First-principles data

Within PET-OMat-S (machine-learned potential), ordered Mg₀.₂₅Hg₀.₇₅Se₀.₅Te₀.₅ in P3m1, no. 156 (remark: without LO-TO splitting) is found to have a highest Γ-point phonon frequency of 256 cm⁻¹.

Within r²SCAN, rhombohedral Sb (remark: without LO-TO splitting) is found to have a highest Γ-point phonon frequency of 156 cm⁻¹. When it is measured, the highest zone-centre phonon is 155.8 cm⁻¹ (single crystal, 7 K, femtosecond pump-probe reflectivity).

Within PBE+D3(BJ), hexagonal La₂O₃ (+3% biaxial strain parallel to (0001), zero out-of-plane strain) (remark: without LO-TO splitting) is found to have a highest Γ-point phonon frequency of 420 cm⁻¹. Experimentally, unstrained La2O3 (P-3m1) has a highest zone-centre phonon of 408 cm⁻¹ (single crystal, Raman spectroscopy).

tungstenite (WS₂) in P6₃/mmc, no. 194 (under biaxial strain of +3% in the (0001) plane) was studied in LDA (remark: without LO-TO splitting), where its highest Γ-point phonon frequency equals 427 cm⁻¹. As measured, WS2 (P63/mmc) has a highest zone-centre phonon of 438 cm⁻¹ (at 300 K, by infrared reflectance, on a pressed pellet).

BiSb3Se2Te4 in R3m was studied in PET-OMat-S+D3(BJ) (machine-learned potential) (remark: without LO-TO splitting), where its highest Γ-point phonon frequency equals 182 cm⁻¹.

Within PBE, Sc₃NTe₃ in P6̄2m, no. 189 (remark: without LO-TO splitting) is found to have a highest Γ-point phonon frequency of 627 cm⁻¹.

CuAu-ordered Ga₀.₅Al₀.₅As in P4̄m2, no. 115 (uniaxial strain ε = -1% along [001]) was studied in PET-OMat-S (machine-learned potential) (remark: without LO-TO splitting), where its highest Γ-point phonon frequency equals 359 cm⁻¹.

Within MACE-MPA-0 (machine-learned potential), Co₃Ag₂Ru in P3m1, no. 156 (remark: without LO-TO splitting) is found to have a highest Γ-point phonon frequency of 243 cm⁻¹.

Within PBEsol, ZnSiAs₂ in I4̄2d, no. 122 (lattice parameters set to CdSiAs₂ values) (remark: without LO-TO splitting) is found to have a highest Γ-point phonon frequency of 348 cm⁻¹.

Within r²SCAN, ordered Sc₀.₂₅In₀.₂₅Al₀.₅N in P3m1, no. 156 (under 3 GPa pressure) (remark: without LO-TO splitting) is found to have a highest Γ-point phonon frequency of 791 cm⁻¹.

Within PBE+D3(BJ), rock-salt InAs in Fm3̄m, no. 225 (remark: without LO-TO splitting) is found to have a highest Γ-point phonon frequency of 123 cm⁻¹. When InAs (F-43m) is measured, the highest zone-centre phonon is 215 cm⁻¹ (polycrystal, far-infrared reflectivity).

Within PBE, GaAl₅N₆ in P31m, no. 157 (remark: without LO-TO splitting) is found to have a highest Γ-point phonon frequency of 706 cm⁻¹.

Within r²SCAN, B1 NaF (remark: doubtful; without LO-TO splitting) is found to have a highest Γ-point phonon frequency of 268 cm⁻¹. Experimentally, it has a highest zone-centre phonon of 250.5 cm⁻¹.

Within PET-OMat-S (machine-learned potential), hcp La (remark: without LO-TO splitting) is found to have a highest Γ-point phonon frequency of 40 cm⁻¹.

Within GFN1-xTB (tight binding), ordered Sn₀.₁₂₅Ge₀.₁₂₅Si₀.₇₅ in R3m, no. 160 (under biaxial strain of +3.6% in the (0001) plane) (remark: without LO-TO splitting) is found to have a highest Γ-point phonon frequency of 433 cm⁻¹.

ordered K₀.₅Li₀.₅TaO₃ in R32, no. 155 was studied in SevenNet-l3i5 (machine-learned potential) (remark: without LO-TO splitting), where its highest Γ-point phonon frequency equals 900 cm⁻¹.

Na2AgI3 in P-3m1 was studied in PBEsol (remark: without LO-TO splitting), where its highest Γ-point phonon frequency equals 179 cm⁻¹.

spinel MgIn2O4 in Fd-3m was studied in LDA (remark: without LO-TO splitting), where its highest Γ-point phonon frequency equals 588 cm⁻¹.

Within rev-vdW-DF2, MgGeO₂ in P4mm, no. 99 (remark: without LO-TO splitting) is found to have a highest Γ-point phonon frequency of 659 cm⁻¹.

Within PBEsol, InNaGeF₆ in F4̄3m, no. 216 (remark: without LO-TO splitting) is found to have a highest Γ-point phonon frequency of 589 cm⁻¹.

Within Stillinger-Weber (force field), Zn₃SSe₂ in I4̄m2, no. 119 (uniaxial strain ε = -1% along [001]) (remark: without LO-TO splitting) is found to have a highest Γ-point phonon frequency of 437 cm⁻¹.

TiSnPb₂O₆ in P4/mmm, no. 123 was studied in PBE (remark: without LO-TO splitting), where its highest Γ-point phonon frequency equals 702 cm⁻¹.

Within PBE, SnS2 in Fd-3m (+1% biaxial strain in the (001) plane) (remark: without LO-TO splitting) is found to have a highest Γ-point phonon frequency of 302 cm⁻¹. Experiment gives unstrained SnS2 (P-3m1) a highest zone-centre phonon of 339 cm⁻¹ (single crystal, room-temperature far-infrared reflectivity).

ZnSiN₂ in R3m, no. 160 was studied in PBE+D3(BJ) (remark: without LO-TO splitting), where its highest Γ-point phonon frequency equals 1007 cm⁻¹.

Within PBEsol, CsCl-type LiMg (remark: without LO-TO splitting) is found to have a highest Γ-point phonon frequency of 323 cm⁻¹.

Ta₂W in P3̄m1, no. 164 was studied in EAM (force field) (remark: without LO-TO splitting), where its highest Γ-point phonon frequency equals 170 cm⁻¹.

Within PBE, FeAsCl in Pmn21 (at 7.5 GPa) (remark: without LO-TO splitting) is found to have a highest Γ-point phonon frequency of 392 cm⁻¹.

NbN in Fm3̄m, no. 225 (under 12 GPa pressure) was studied in r²SCAN (remark: without LO-TO splitting), where its highest Γ-point phonon frequency equals 428 cm⁻¹.

Within PBEsol, cassiterite (SnO₂) (remark: without LO-TO splitting) is found to have a highest Γ-point phonon frequency of 732 cm⁻¹. Measurements on SnO2 (P42/mnm) find a highest zone-centre phonon of 776 cm⁻¹ (rutile, B2g Raman).

Within PET-OMAD-S (machine-learned potential), K2GaBO4 in F-43m (at 5 GPa) (remark: without LO-TO splitting) is found to have a highest Γ-point phonon frequency of 1073 cm⁻¹.

Within optB88-vdW, 1T-NbSe₂ (remark: without LO-TO splitting) is found to have a highest Γ-point phonon frequency of 293 cm⁻¹.

Within SevenNet-l3i5 (machine-learned potential), κ-AlFe₃C (remark: without LO-TO splitting) is found to have a highest Γ-point phonon frequency of 799 cm⁻¹.